First-principles data

With DFT (PBEsol), we obtain for LuSc₂N₃(101̄0) (P3̄m1) (11.2 Å film) an E_vac − EF of 3.62 eV.

With DFT (PBE), we obtain for BaNiS₂(100) (P4/nmm) (6.5 Å film) a surface energy γ of 0.65 J m-2.

With DFT-LDA, we obtain for fluorite-type PtSn₂(111) (15.1 Å film) a surface energy γ of 0.71 J m-2.

Calculations on AlVC₂(112̄0) (P6₃mc) (4.9 Å film) with revPBE yield an ionization potential (IP) of 4.19 eV.

With revPBE, we obtain for a neutral Ta antisite on the Nb site in HfTa₂NbC₄ (Cmmm) (32-atom cell, from the pure elements) (remark: doubtful: it includes the strain energy of another functional's geometry) a formation energy E_f of -0.16 eV.

Calculations on a sheet of MoReSe4 (Cm) (1 layer) with PBE+D3(BJ) yield an electronic density of states near the Fermi level (within about 0.2 eV) of 0.428 states/eV per atom.

Calculations on wurtzite CdTe (P63mc) with HSE06@PBE yield a calculated lowest direct band-gap energy E_dir of 1.505 eV. Experiment gives CdTe (wurtzite, P63mc) a band gap of 1.53 eV (nanostructure, micro-photoluminescence).

With DFT (PBE), we obtain for ordered KSnAs₀.₅Sb₀.₅(112̄0) (P3m1) (8.7 Å film) an average distance from each atom to its closest neighbor of 2.959 Å, an extent of the slab's atomic coordinates along the surface normal of 8.050 Å and a minimum nearest-neighbour distance of 2.667 Å.

Calculations on VW (Cmmm) with DFT (PBE) yield an a of 3.100 Å, a lattice parameter b of 4.447 Å, a cell parameter along the c axis of 4.308 Å, a crystal density of 13.13 g/cm³, an average distance from each atom to its closest neighbor of 2.654 Å and a minimum nearest-neighbour distance of 2.654 Å.

Calculations on a Sb-for-Te substitution (site 2 of 3) in ordered CdSe₀.₂₅Te₀.₇₅ (P3m1) (16.7% Sb) with HSE06 hybrid DFT (remark: doubtful) yield a net μ_spin per cell of 0.000 Bohr magnetons and a maximum site-projected spin moment of 0.000 Bohr magnetons.

Calculations on CoPtGeSi(100) (P2₁) (4.8 Å film) with DFT-LDA (remark: doubtful: it includes the strain energy of another functional's geometry) yield a surface energy γ of 1.19 J m-2.

Calculations on a neutral In antisite on the Al site in ordered In₀.₅Al₀.₅P (P4̄m2) (32-atom cell, from the pure elements) with DFT (PBEsol) yield a formation energy E_f of 0.72 eV.

With MACE-MPA-0 (machine-learned potential), we obtain for ordered Na₁.₅Li₀.₅SbNbO₆ (R3) an elastic tensor component C44 of 71.68 GPa and a maximum phonon frequency at Γ (simulation cell) of 830.3 cm⁻¹.

Calculations on a neutral Zr self-interstitial in B1 ZrC (54-atom cell) with DFT (PBEsol) yield an electronic density of states near the Fermi level (within about 0.4 eV) of 0.209 states/eV per atom.

Calculations on HfVO₄ (P2₁) with DFT (PBEsol) yield a calculated bandgap of 0.00 eV.

With PBE+D3(BJ), we obtain for ScNbN₂Br₂ (Pmm2) a minimum optical phonon frequency ω_min at the Γ point (imaginary modes negative) of -87.25 cm⁻¹.

With WC, we obtain for AlB2-type NbB₂(112̄0) (9.3 Å film) (remark: doubtful: it includes the strain energy of another functional's geometry) a surface energy γ of 3.00 J m-2.

With DFT-LDA, we obtain for a (001)-oriented slab of Fe₃Ni₂ (about 13 Å thick ({100} on the underlying tetragonal axes), with Co for the outermost Ni) an electronic density of states near the Fermi level (within about 0.2 eV) of 1.335 states/eV per atom, a degree of spin polarisation around EF of -19.65 % and a maximum site-projected spin moment of 2.347 Bohr magnetons.

With PBEsol+U, we obtain for Cu substituting for Hf in monoclinic HfO2 (P21/c) (12.5% Cu) a calculated largest spacing between adjacent energy levels near the Fermi level of 3.489 eV and a calculated gap between the highest occupied and lowest unoccupied levels of 0.000 eV. In experiments on undoped HfO2 (monoclinic, P21/c), the band gap is 5.8 eV.

Calculations on a Sc-for-Ti substitution in ordered Hf₀.₅Ti₀.₅GeSi (F222) (16.7% Sc) with DFT (PBEsol) yield an a of 5.002 Å, a lattice parameter b of 8.560 Å, a cell parameter along the c axis of 8.882 Å, an average distance from the dopant site to its 10 nearest neighbors of 2.823 Å and a volumetric strain based on volume per atom of 1.027 %.

With PET-MAD-S 1.6 (machine-learned potential), we obtain for a neutral Ga antisite on the Al site in ordered Ga₀.₇₅Al₀.₂₅As₀.₂₅Sb₀.₇₅ (R3m) (under -1.5% of biaxial strain in the (0001) plane (on the ordered crystal's own axes), 32-atom cell, from the pure elements) a formation energy E_f of 0.28 eV.

Calculations on Al₆NP₂As₃ (Cm) with r²SCAN+D3(BJ) yield a me* of 0.24 mₑ.

With revPBE, we obtain for YAl₂Sc₄N₇ (C2/m) (remark: doubtful: it includes the strain energy of another functional's geometry) an Y₃Sc₄N₇–Al₃Sc₄N₇ mixing energy (C2/m endmembers as reference) of 66.59 meV per atom.

With PET-MAD-S 1.6 (machine-learned potential), we obtain for a neutral In vacancy in Mo6InAs (Pm-3) (32-atom cell, from the pure elements) a formation energy E_f of 1.96 eV.